Computed values

Task: estimate the hybrid DFT (HSE06) result for LiIrPbH6 (space group F-43m).
Answer: computed bandgap 2.80 eV

Q: What does DFT (PBE) give for LiLaO2 (space group P21/c)?
A: The crystal density is 5.54 g/cm³, the formation energy with respect to competing phases is 24 meV atom⁻¹ and the cohesive energy Ec is 5.83 eV/atom.

Q: What does hybrid DFT (HSE06) give for CsInSn2Te6 (space group P1)?
A: The computed bandgap is 1.48 eV.

Q: What does hybrid DFT (HSE06) give for TiGeSiO6 (space group P1)?
A: The computed lowest direct bandgap is 6.33 eV, the crystal density is 2.95 g/cm³ and the formation energy with respect to competing phases is 35 meV atom⁻¹.

Q: What does r2SCAN+U give for Rb2NiO3 (space group P-1)?
A: The maximum local magnetic moment is 1.93 μB, the μ_0M_s is 0.00 T and the magnetic energy difference ΔE = E_other − EFM (lowest-energy other order) is -2 meV per magnetic atom.

Task: estimate the r2SCAN+rVV10 result for Mn2TiO6 (space group P1).
Answer: maximum local magnetic moment 2.49 μB, μ_0M_s 0.39 T and magnetic energy difference ΔE = E_other − EFM (lowest-energy other order) -25 meV per magnetic atom

Task: estimate the DFT (r2SCAN) result for NaNb3O6 (space group P6322).
Answer: magnetization M 0.00 μB per atom

Q: What does DFT (r2SCAN) give for Ta3Mn5Sn2 (space group R-3m)?
A: The average volume per atom is 15.9 Å3/atom.

Task: estimate the PBEsol+DMFT at 600 K result for Cu3Ir4O12 (space group Im-3) (double counting: following, kelvin: 600).
Answer: magnetic-ion character at the poorer band edge in DMFT, set to 0 if gapless or if a wide band determines the gap 0.0 %

Q: What does HSEsol give for Mg2ZnP2 (space group P21/c)?
A: The computed lowest direct bandgap is 1.68 eV, the crystal density is 3.24 g/cm³ and the formation energy with respect to competing phases is 10 meV atom⁻¹.

Q: What does HSEsol give for K3P (space group P-3c1)?
A: The magnetization M is 0.00 μB per atom.

Q: What does DFT (r2SCAN) give for Na2CoCrO4 (space group Imma)?
A: The average volume per atom is 9.5 Å3/atom.

Q: What does r2SCAN+rVV10 give for AgBiTe2 (space group P-3m1)?
A: The average volume per atom is 29.5 Å3/atom.

Q: What does hybrid DFT (HSE06) give for Bi3O4Cl (space group C2/c)?
A: The computed bandgap is 3.52 eV.
Experimentally, Bi3O4Cl (C2/c) has an optical gap of 2.79 eV (powder, indirect).

Q: What does DFT (r2SCAN) give for Ti2ReB2 (space group P4/mbm)?
A: The crystal density is 9.06 g/cm³, the formation energy with respect to competing phases is -64 meV atom⁻¹, the cohesive energy Ec is 6.76 eV/atom and the density of states at the Fermi level is 0.21 per eV per atom.

Task: estimate the r2SCAN+U result for Rb3Li2Mn3O8 (space group P2).
Answer: crystal density 3.35 g/cm³

Q: What does hybrid DFT (HSE06) give for TlHgO2Cl (space group C2/m)?
A: The computed lowest direct bandgap is 1.98 eV and the crystal density is 7.99 g/cm³.

Task: estimate the optB86b-vdW result for Na4PdSe3 (space group Immm).
Answer: average volume per atom 22.8 Å3/atom

Task: estimate the DFT (r2SCAN) result for Ba2ZnIrO6 (space group Fm-3m).
Answer: average volume per atom 13.2 Å3/atom

Task: estimate the r2SCAN+rVV10 result for CsDyZnSe3 (space group Cmcm) (remark: 4f moments left out).
Answer: magnetization M 0.00 μB per atom

Task: estimate the DFT (PBE) result for Ta5Cu3Si5 (space group Cm).
Answer: ΔEf -0.35 eV/atom

Task: estimate the hybrid DFT (HSE06) result for SrZrN2 (space group R-3m).
Answer: computed lowest direct bandgap 1.72 eV, crystal density 5.95 g/cm³ and formation energy with respect to competing phases 11 meV atom⁻¹

Task: estimate the DFT (PBE) result for PNF2 (space group Cmc21).
Answer: average volume per atom 18.3 Å3/atom
Experimentally, PNF2 (Pnma) has a volume of 15.39 Å³/atom (diffraction).

Q: What does r2SCAN+U+rVV10 give for Sr2FeO3Br (space group I4mm)?
A: The average volume per atom is 17.9 Å3/atom.
Measurements on Sr2FeO3Br (P4/nmm) find a volume of 16.72 Å³/atom (diffraction).